Computed values

HfZr5Ti4Si6 (Amm2) by revPBE (remark: doubtful: it includes the strain energy of another functional's geometry) → E_f -0.9 eV atom⁻¹
orthorhombic Pb₂Si (Imm2), uniaxial strain ε = +1.5% along [100] by LAK → average volume per atom 36 Å3/atom
hexagonal Au₂Cu₂InAl (P6̄m2) by DFT-PBE → electronic DOS g(EF) 0.198 states/eV per atom
monoclinic CoCuGeSi (Pm), uniaxial strain ε = +0.8% along [010] by DFT-PBE → DOS within ~0.2 eV of EF 0.349 states/eV per atom, E_strain 0.234 meV/atom, uniaxial stress (+ tensile, − compressive) 0.451 GPa
monoclinic HfO₂ (hafnium oxide) (C2/m), +1.6% biaxial strain parallel to (100) by DFT-PBE → average volume per atom 15 Å3/atom [lab value: unstrained HfO2 (P21/c): volume = 11.53 Å³/atom (diffraction)]
cubic MgO (magnesium oxide) (Fm3̄m), +2% biaxial strain parallel to (001) by DFT-r2SCAN → theoretical Eg^dir 5.414 eV [lab value: unstrained MgO (magnesia, Fm-3m): band gap = 7.8 eV]
trigonal NbCo₂Cu (P3m1) by DFT-PBEsol → density 9.044 g cm⁻³, mean nearest-neighbour (NN) spacing 2.479 Å, cell parameter a 2.620 Å, unit-cell edge length c 8.470 Å, average nearest-neighbor distance at the 12-coordinate Nb site 2.688 Å
trigonal GaBNAs (P3m1), at 1 GPa by DFT (LDA) → average volume per atom 13 Å3/atom